monoclinic TaNb2VO10 (space group Pm, No. 6)
functional: MS2
calculated minimum vertical band gap: 2.393 eV

rhombohedral Sn2WSiO8 (space group R3m, No. 160)
functional: HSE06@PBE
calculated minimum vertical band gap: 3.370 eV

zircon-type scandium phosphate
functional: PBE0+D3(BJ)-ATM
calculated minimum vertical band gap: 7.648 eV

orthorhombic dicalcium germanide (space group Pnma, No. 62), under biaxial strain of -1.5% in the (001) plane, other dimensions fixed
functional: HSE06@PBE
calculated minimum vertical band gap: 0.784 eV

tetragonal BaCaTi2O6 (space group P4/mmm, No. 123), sheared by +4.5% between the [110] and [001] axes
functional: DFT (PBEsol)
calculated minimum vertical band gap: 1.950 eV

trigonal InAlP2 (space group P3m1, No. 156), under biaxial strain of +1% in the (0001) plane, other dimensions fixed
functional: GLLB-SC
calculated minimum vertical band gap: 2.343 eV
lab value: Al0.5In0.5P (alloy, F-43m): smallest direct gap 2.61 eV (film, 6e+17 carriers per cm³, p-type cladding layer in laser structure, photoreflectance)

hexagonal InGaS2 (space group P-6m2, No. 187)
functional: DFT-LDA
calculated minimum vertical band gap: 0.763 eV

SnGeO4 (space group P21/c)
functional: DFT (PBE)
calculated minimum vertical band gap: 1.059 eV

monoclinic manganese phosphorus trisulfide (space group C2/m, No. 12)
functional: PBE0
calculated minimum vertical band gap: 3.736 eV
maximum spin magnetic moment on a single atom: 4.421 μB
lab value: band gap 3.0 eV, ordered moment 4.43 μB (monoclinic layered, antiferromagnetic, for Mn, neutron powder diffraction)

orthorhombic Sn3SiO8 (space group Immm, No. 71), (001) in-plane biaxial strain of +1.5%
functional: revPBE
calculated minimum vertical band gap: 1.294 eV

trigonal lanthanum yttrium oxide (space group P3m1, No. 156), +1% strain applied along the [11-20] axis
functional: DFT (PBE)
calculated minimum vertical band gap: 4.446 eV

cubic boron nitride, +3% axial strain along [111] at fixed cross-section
functional: GW (G₀W₀@LDA)
calculated minimum vertical band gap: 10.06 eV
lab value: BN (hexagonal (h-BN), P63/mmc): smallest direct gap 6.4 eV (film, 300 K, photocurrent spectroscopy)

monoclinic Sn2S3Se (space group P21/m, No. 11), (001) in-plane biaxial strain of -1.5%
functional: PBE+D3(BJ)
calculated minimum vertical band gap: 0.803 eV

GeSi4 (space group R-3m)
functional: HSE06 hybrid DFT
calculated minimum vertical band gap: 2.020 eV

Mg2ZrGeO6 (space group R3)
functional: DFT (PBEsol)
calculated minimum vertical band gap: 4.050 eV

orthorhombic KLaZr2O6 (space group Amm2, No. 38)
functional: r2SCAN meta-GGA
calculated minimum vertical band gap: 4.120 eV

tetragonal Mg2SnTiO6 (space group P4/mmm, No. 123)
functional: HSE06 hybrid DFT
calculated minimum vertical band gap: 3.643 eV

orthorhombic HAlO2 (space group Pmn21, No. 31), under 10 GPa
functional: GW (G₀W₀@PBE)
calculated minimum vertical band gap: 9.105 eV

trigonal MgAl2SiO6 (space group P-3m1, No. 164), (0001) in-plane biaxial strain of -3%
functional: r²SCAN0
calculated minimum vertical band gap: 5.370 eV

trigonal ScBN2 (space group P3m1, No. 156), using the AlBN2 cell parameters
functional: PBE0
calculated minimum vertical band gap: 3.617 eV

tetragonal BST50 (space group P4/mmm, No. 123)
functional: DFT (PBEsol)
calculated minimum vertical band gap: 2.013 eV
lab value: BaSrTi2O6 (alloy, Pm-3m): smallest direct gap 3.96 eV (film, optical transmittance)

1T-hafnium diselenide
functional: HSEsol
calculated minimum vertical band gap: 2.086 eV
lab value: smallest direct gap 2.02 eV (1T, reflectivity)

cubic tungsten trioxide (space group Pm-3m, No. 221), +2% strain applied along the [001] axis
functional: HSE06@PBE
calculated minimum vertical band gap: 3.097 eV
lab value: unstrained WO3 (P21/c): smallest direct gap 3.5 eV (direct optical gap, photoelectrochemical)

1T-HfS2 (space group P-3m1), +2.4% biaxial strain in the (0001) plane, other dimensions held
functional: GW (G₀W₀@LDA)
calculated minimum vertical band gap: 2.905 eV

Pb2SSe (space group R-3m)
functional: PBE0
calculated minimum vertical band gap: 1.160 eV
lab value: PbS0.5Se0.5 (alloy, Fm-3m): band gap 0.33 eV (300 K)

TiMoS4 (space group P-6m2)
functional: GFN1-xTB (tight binding)
remark: doubtful: it relaxed to a cell whose proportions differ from the given one's by over 8%
calculated minimum vertical band gap: 0.462 eV

trigonal MgCdZn2S4 (space group P3m1, No. 156), -3% axial strain along [0001] at fixed cross-section
functional: PBE0@PBE
calculated minimum vertical band gap: 3.452 eV

tetragonal Ag2Mg2CS (space group P4mm, No. 99)
functional: GW (G₀W₀@LDA)
calculated minimum vertical band gap: 0.681 eV

rhombohedral Mg2TiGeO6 (space group R3, No. 146), -1% strain applied along the [0001] axis
functional: DFT-LDA
calculated minimum vertical band gap: 3.353 eV

AlGa5Se6, 2D slab, under an in-plane biaxial strain of +1.5%
functional: DFT (PBE)
calculated minimum vertical band gap: 1.740 eV

zinc blende aluminum antimonide
functional: GW (G₀W₀@PBE)
calculated minimum vertical band gap: 2.225 eV
lab value: smallest direct gap 2.3 eV (zincblende, 0 K, at zone centre)

orthorhombic Sc3Al2N5 (space group Immm, No. 71)
functional: DFT-LDA
calculated minimum vertical band gap: 0.975 eV